{"formula": "NaAgHgGeSSe3", "sg": "P1", "case": "-2% biaxial strain in the (010) plane", "xc": "DFT (r2SCAN)", "softest optical mode frequency at q = 0 (negative if unstable) [cm^-1]": 24.93}
{"formula": "strontium lanthanum aluminum silicide (SrLaAl₂Si₂)", "sg": "P3̄m1, trigonal", "xc": "DFT-PBEsol", "volume per atom [Å^3/atom]": 23.2}
{"formula": "Ti-Cu compound TiCu₃", "sg": "Pmmn, orthorhombic", "case": "ε_[010] = -1%, uniaxial", "xc": "EAM (force field)", "E_strain [meV atom⁻¹]": 0.047, "uniaxial stress (tension positive) [GPa]": -0.128}
{"formula": "Ba2AuP", "sg": "R-3m", "xc": "DFT (r2SCAN)", "volume per atom [Å^3/atom]": 36.7}
{"formula": "CdSnAsSb", "sg": "R3m", "xc": "DFT (r2SCAN)", "ρ_calc [g/cc]": 5.608, "mean nearest-neighbour distance [angstrom]": 2.663, "a-axis lattice constant [angstrom]": 4.476, "c lattice constant [angstrom]": 21.90, "mean distance d_avg of the 4 nearest atoms from the Cd site [angstrom]": 2.718}
{"formula": "YIr2B2C", "sg": "I4/mmm", "xc": "DFT-PBEsol", "softest optical mode frequency at q = 0 (negative if unstable) [cm^-1]": 99.26, "phonon-limited basal-plane resistivity at 300 K [micro-ohm cm]": 12.65, "c-axis resistivity due to electron-phonon scattering at 300 K [micro-ohm cm]": 16.91, "electron-phonon coupling strength λ": 0.339, "electron mean free path at 300 K [nm]": 9.432}
{"formula": "scandium indium sulfide (Sc₃InS₆)", "sg": "R3, rhombohedral", "xc": "MACE-MPA-0 (machine-learned potential)", "B_0 [GPa]": 76}
{"formula": "BaSi₂ (barium silicide)", "sg": "P4₃32, cubic", "case": "under biaxial strain of +2% in the (111) plane, other dimensions fixed", "measured": "BaSi2 (orthorhombic, Pnma): highest zone-centre phonon = 486 cm⁻¹ (film, Raman microscopy)", "xc": "SG4", "remark": "without LO-TO splitting", "highest Γ-point phonon frequency [cm^-1]": 358}
{"formula": "ZnSnSbBi", "sg": "R3m, rhombohedral", "xc": "DFT (LDA)", "DOS within ~0.2 eV of E_F [states/eV per atom]": 0.177, "mean Fermi velocity ⟨v_F⟩ [10⁵ m/s]": 5.833, "modulus of rigidity (Hill average) [GPa]": 18.29, "modulus of elasticity (Hill average) [GPa]": 48.41, "elastic modulus C11 [GPa]": 74.02, "elastic modulus C12 [GPa]": 39.79}
{"formula": "Mg5InAl", "sg": "P4/mmm", "xc": "DFT (r2SCAN)", "phonon-limited basal-plane resistivity at 300 K [micro-ohm cm]": 9.694, "c-axis resistivity due to electron-phonon scattering at 300 K [micro-ohm cm]": 8.864, "electron-phonon coupling strength λ": 0.351, "electron mean free path at 300 K [nm]": 15.03}
{"formula": "MgBeZn4S6", "sg": "P3m1", "xc": "PBEsol+U", "volume per atom [Å^3/atom]": 18.3}
{"formula": "ordered Na₀.₄K₀.₆Br", "sg": "C2/m, monoclinic", "xc": "DFT (r2SCAN)", "E_form [eV/atom]": -1.99}
{"formula": "lithium silver lead chloride (LiAgPb₂Cl₆)", "sg": "R3, rhombohedral", "xc": "DFT-PBEsol", "static relative permittivity": 15.8}
{"formula": "ordered In₀.₂₅Ga₀.₇₅P", "sg": "Amm2, orthorhombic", "xc": "DFT-PBEsol", "softest optical mode frequency at q = 0 (negative if unstable) [cm^-1]": 57.91, "mean κ_lat (T = 300 K) [W/(m K)]": 44.85, "mean phonon thermal conductivity κ_ph at 300 K, excluding phonon-isotope scattering [W/(m K)]": 46.61}
{"formula": "ZnS (zinc monosulfide)", "sg": "P3m1, trigonal", "case": "shear strain of +5.4% between the [0001] and [11̄00] directions", "measured": "unstrained ZnS (zincblende, F-43m): band gap = 3.66 eV (300 K)", "xc": "LC-ωPBE", "calculated smallest valence-to-conduction band gap at the same k-point [eV]": 8.288}
{"formula": "RuO₂ (ruthenia)", "sg": "P4₂/mnm, tetragonal", "measured": "resistivity = 50 μΩ cm", "xc": "DFT (r2SCAN)", "intrinsic resistivity at 300 K [micro-ohm cm]": 32.0}
{"formula": "gray As", "sg": "R-3m", "case": "-3% uniaxial strain along [11-20]", "xc": "rVV10", "DOS within ~0.2 eV of E_F [states/eV per atom]": 0.137, "E_strain [meV atom⁻¹]": 4.867, "uniaxial stress (tension positive) [GPa]": -2.087}
{"formula": "Ta-Mn-Ru compound TaMn₄Ru", "sg": "F4̄3m, cubic", "xc": "MS0", "E_form [eV/atom]": 0.03}
{"formula": "YCr2SiP", "sg": "I4mm", "xc": "MACE-MPA-0 (machine-learned potential)", "remark": "not the ground state", "softest optical mode frequency at q = 0 (negative if unstable) [cm^-1]": 55.12}
{"formula": "CsNbO₃ (cesium metaniobate)", "sg": "P4mm, tetragonal", "xc": "sX-LDA", "calculated smallest valence-to-conduction band gap at the same k-point [eV]": 3.718}
{"formula": "tantalum niobium tungsten phosphide (TaNb₂WP₄)", "sg": "Pmm2, orthorhombic", "xc": "HISS", "DOS within ~0.2 eV of E_F [states/eV per atom]": 0.318}
{"formula": "W-Nb-Rh compound WNb₂Rh₃", "sg": "P4/mmm, tetragonal", "xc": "SevenNet-l3i5 (machine-learned potential)", "remark": "without LO-TO splitting", "highest Γ-point phonon frequency [cm^-1]": 207}
{"formula": "calcium mercury phosphide (Ca₃Hg₂P₄)", "sg": "C2/m, monoclinic", "case": "with the lattice vectors of Ca₃Zn₂P₄", "xc": "rVV10", "DOS within ~0.2 eV of E_F [states/eV per atom]": 0.105}
{"formula": "Zr-Al compound Zr₅Al", "sg": "Cmmm, orthorhombic", "case": "with the lattice vectors of Zr₅In", "xc": "DFT (r2SCAN)", "remark": "doubtful: the average over energy may be far from the value at the Fermi level itself, and can even change the other way", "DOS within ~0.2 eV of E_F [states/eV per atom]": 1.081}
{"formula": "YAgSn", "sg": "F-43m", "xc": "DFT-PBEsol", "E_form [eV/atom]": -0.62}
{"formula": "BeMg₃SeTe₃", "sg": "Cm, monoclinic", "xc": "vdW-DF3-opt1", "E_form [eV/atom]": -0.80}
{"formula": "LiInSe₂ (lithium selenoindate)", "sg": "P4̄m2, tetragonal", "xc": "PET-MAD-S 1.6 (machine-learned potential)", "modulus of rigidity (Hill average) [GPa]": 16.51, "modulus of elasticity (Hill average) [GPa]": 42.93, "elastic modulus C11 [GPa]": 73.29, "elastic modulus C12 [GPa]": 13.68, "elastic modulus C13 [GPa]": 26.40, "elastic modulus C33 [GPa]": 45.38}
{"formula": "Cd2Hg2SSeTe2", "sg": "Cmm2", "xc": "Stillinger-Weber (force field)", "softest optical mode frequency at q = 0 (negative if unstable) [cm^-1]": 55.35}
{"formula": "3R delafossite YCuO₂", "xc": "DFT-PBEsol", "remark": "doubtful: it relaxed to a cell whose proportions differ from the given one's by over 8%", "maximum phonon frequency at Γ (simulation cell) [cm^-1]": 675.4}
{"formula": "magnesium silver tin sulfide (MgAg₂SnS₄)", "sg": "I4̄2m, tetragonal", "xc": "AM05", "directionally averaged hole effective mass (harmonic mean) [m0]": 0.357}
{"formula": "cesium plutonium bromide (Cs₂PuBr₆)", "sg": "P3̄m1, trigonal", "xc": "TM", "net magnetic moment μ [μB per atom]": 0.44}
{"formula": "AuBGeO₄", "sg": "I4̄, tetragonal", "xc": "DFT-PBEsol", "remark": "doubtful", "directionally averaged hole effective mass (harmonic mean) [m0]": 2.782}